DFT results

crystal	space group	system	method	result	measured
trigonal MgZn₃O₄ (magnesium zinc oxide)	P3m1	-1.2% (112̄0) biaxial strain	PBE0@PBE	theoretical minimum vertical band gap 3.751 eV	MgZn3O4 (alloy, P63mc): band gap = 3.83 eV (film, optical absorption)
Bi₂Se₃ (bismuth selenide)	-	2D sheet	PBE+D3(BJ)	formation energy per atom -0.32 eV atom⁻¹	-
tetragonal Li₂SrGeS₄	I4̄2m	+1.6% (001) biaxial strain	PBE	harmonic mean of the directional hole effective masses 0.730 m0	-
beta′-AgZn	Pm-3m	-	optB88-vdW	bulk elastic modulus 87 GPa	-